orthorhombic GeSi2 in Imm2 by DFT-PBEsol (remark: doubtful: it includes the strain energy of another functional's geometry) -> E_form 0.0 eV atom⁻¹
monoclinic Ba5V2BiO10 in Cm by PBE+U -> E_form -2.8 eV atom⁻¹
orthorhombic ordered In0.5Ga0.5Se in I222, +1% isotropic strain within the (001) plane by PET-MAD-S 1.6 (machine-learned potential) -> strain-induced change in total energy 1.112 meV atom⁻¹, average of the two in-plane principal stresses (tension taken as positive) 0.654 GPa
In6Se5S, two-dimensional (2D) nanosheet, isotropic in-plane strain of +2.4% by revPBE (remark: doubtful) -> electron affinity (EA) 4.8 eV
rocksalt GaP in Fm-3m by revPBE -> density of states within about 0.2 eV of the Fermi energy 0.566 states/eV per atom, average band velocity magnitude at EF 7.830 10⁵ m/s, relative energy vs. the sphalerite-type polymorph 433.5 meV atom⁻¹
orthorhombic Hf4Sn2SiGeO16 in Pmmm, -1% [010] uniaxial strain by PET-OMat-S (machine-learned potential) -> atomic volume 12 Å³ per atom
Ca3BN2Br3 in R32, +2% biaxial strain in the (0001) plane by DFT-r2SCAN -> atomic volume 25 Å³ per atom
Fe3NiB4 in Pmn21, +2.25% biaxial strain in the (100) plane by DFT-PBE -> net spin moment 0.3 μB per atom
trigonal Ti5NbN6 in P-3m1, +2.25% [1-100] uniaxial strain by GFN1-xTB (tight binding) -> atomic volume 9 Å³ per atom
monoclinic HfPtS4 in P2/m by DFT (LDA) (remark: doubtful: it includes the strain energy of another functional's geometry) -> E_form -1.1 eV atom⁻¹
tetragonal CsGeIBr2 in P4/mmm by DFT-r2SCAN -> direction-averaged hole mass mh (harmonic mean) 0.059 m_0
alpha-Al2O3 in R-3c, -3.6% isotropic strain within the (0001) plane by DFT (LDA) -> atomic volume 8 Å³ per atom; vs experiment: unstrained Al2O3 (R-3c): volume = 8.47 Å³/atom (diffraction)
Heusler LiNi2Sn, -1% isotropic strain within the (110) plane by DFT-PBE -> computed Eg 0.0 eV
hexagonal GaN, under biaxial strain of +3.6% in the (0001) plane, other dimensions fixed by DFT-PBE -> computed Eg 1.2 eV; vs experiment: unstrained GaN (P63mc): band gap = 3.34 eV
Sb2Te3, two-dimensional (2D) nanosheet by DFT (LDA) -> lowest Γ-point phonon frequency excluding acoustic modes (imaginary reported as negative) 50.44 cm-1
hexagonal NiTe by DFT-PBEsol -> density ρ 8.738 g/cm^3, nearest-neighbor distance averaged over all atoms 2.612 Å, unit-cell parameter a 3.974 Å, lattice parameter c 5.178 Å, avg. NN distance at the Ni site (8 neighbors) 2.623 Å; vs experiment: density = 8.08 g/cm³ (NiAs type, powder, pycnometry), a = 3.97, c = 5.36 Å (NiAs type)
hexagonal Cr2Nb2C3Sn in P6_3/mmc by DFT-PBE -> net spin moment 0.4 μB per atom
orthorhombic Au6SnSb in Pmm2 by DFT-r2SCAN -> density of states within about 0.2 eV of the Fermi energy 0.304 states/eV per atom
hexagonal InN in P6_3/mmc by DFT-PBEsol -> Hill shear modulus 41.95 GPa, Hill-averaged Young's modulus 116.1 GPa, E − EWZ 334.6 meV atom⁻¹, Poisson's ratio (Voigt–Reuss–Hill average) 0.383
orthorhombic ordered W0.5Mo0.5N in Pmm2, uniaxial strain ∥ [100]: +2%, transverse dimensions constant by DFT (LDA) -> computed Eg 0.0 eV
SnPtS4 in C2/m, -2% biaxial strain in the (100) plane by DFT (LDA) -> atomic volume 19 Å³ per atom
CuAu-type NbIr by DFT-PBEsol (remark: doubtful: it includes the strain energy of another functional's geometry) -> E_form -0.5 eV atom⁻¹
trigonal Zn3SSe2 in P-3m1, P = 3 GPa by MACE-MPA-0 (machine-learned potential) -> atomic volume 18 Å³ per atom
hexagonal RbAu5 in P6/mmm by DFT-PBE -> E_form -0.2 eV atom⁻¹
trigonal MoReS3Se in P3m1, -1% isotropic strain within the (0001) plane by PBE+D3(BJ) -> relative change in the (0001) interplanar spacing 0.860 %
rhombohedral ordered Hf0.8Zr0.2C in R-3m, -2.25% isotropic strain within the (0001) plane by DFT-PBEsol -> density of states within about 0.2 eV of the Fermi energy 0.143 states/eV per atom, strain-induced change in total energy 22.05 meV atom⁻¹, average of the two in-plane principal stresses (tension taken as positive) -13.06 GPa
trigonal LaNdO3 in P3m1, +0.5% isotropic strain within the (0001) plane by SevenNet-0+D3(BJ) (machine-learned potential) -> atomic volume 16 Å³ per atom
orthorhombic NbMo3 in Cmmm, -1% [010] uniaxial strain by DFT-r2SCAN -> unit-cell parameter a 3.189 Å, lattice parameter b 4.469 Å, lattice parameter c 9.051 Å, density ρ 9.802 g/cm^3, nearest-neighbor distance averaged over all atoms 2.726 Å, shortest Nb–neighbor distance in the first coordination shell 2.745 Å
trigonal Mg4As2O9 in P-3c1, -3.6% isotropic strain within the (0001) plane by PBE+D4 (remark: doubtful) -> direction-averaged hole mass mh (harmonic mean) 1.764 m_0
orthorhombic ordered Sn0.5Ge0.5Te2 in Cmmm by DFT-r2SCAN -> density of states within about 0.2 eV of the Fermi energy 0.795 states/eV per atom
tetragonal ordered CdS0.5Se0.5 in P4/mmm, P = 4 GPa by DFT-PBE -> atomic volume 21 Å³ per atom
Mo2VS4Se2, two-dimensional (2D) nanosheet by DFT-PBEsol (remark: doubtful) -> vacuum work function 5.5 eV